Computed values

compound  space group  case  functional  remark  result  observed
ordered In₀.₈Ga₀.₂Sb  I-4m2  (100) facet, slab thickness = 9.3 Å  r2SCAN  -  E_vac − E_VBM 4.7 eV  -
chalcopyrite magnesium silicon arsenide  -  (110) facet, slab thickness = 4.2 Å  HSEsol  -  theoretical lowest direct band-gap energy E_dir 1.916 eV  bulk MgSiAs2 (I-42d): optical gap 1.83 eV (at an unstated temperature)
monoclinic ZrO2  P21/c  (001) surface, 8.0 Å film  HSE06  doubtful: a label or description may not fit the structure that was computed  E_vac − E_VBM 8.2 eV  -
HfTaNbC₃  I4mm  Mo incorporated on the Nb sublattice, 1 in every 5 substituted  PBEsol  -  substitution energy E_sub 1.4 eV  -
ordered W₀.₅Mo₀.₅O₃  P4mm  neutral missing Mo atom, 32-atom supercell, elemental reference states  PBEsol  -  energy of formation 16.6 eV  -
Pt2STe2Se  P3m1  I substituting for S, 1 in 4  PBE+D3(BJ)  -  a-axis lattice constant 3.903 Å; lattice constant c 9.911 Å; ⟨dNN⟩ (dopant site, 3-fold coordination) 2.770 Å; change in cell volume per atom 4.605 %  -
α-germanium monosulfide  -  2D sheet, 1 monolayer  rev-vdW-DF2  -  cleavage energy Ecl 0.5 J m⁻²  -
ordered Si₀.₅Ge₀.₅  R-3m  (11-20) facet, 7.9 Å thick hydrogen-passivated film  HSE06  -  E_vac − E_CBM 3.2 eV  -
ordered NbMoSe₂.₅S₀.₅  Pm  -  GFN1-xTB (tight binding)  -  bulk modulus 65 GPa  -
AlB2N2P  Imm2  (100) surface, 6.4 Å film  PBEsol  -  average DOS within approximately ±0.2 eV of the Fermi level 0.079 states/eV per atom  -
Cu₃Sn  Pmmn  -  PBE  -  a-axis lattice constant 4.335 Å; length of lattice vector b 5.497 Å; lattice constant c 4.913 Å; volumetric mass density 8.775 g cm⁻³; mean nearest-neighbour (NN) spacing 2.642 Å; minimum atomic pair distance r_min 2.608 Å  a = 4.32, b = 5.49, c = 4.74 Å (diffraction, on the paper's own axes), density 8.9 g/cm³ (orthorhombic Cu3Ti type)
MnFeCo  Fmm2  -  PW91  -  magnetic moment per atom 1.7 μB/atom  -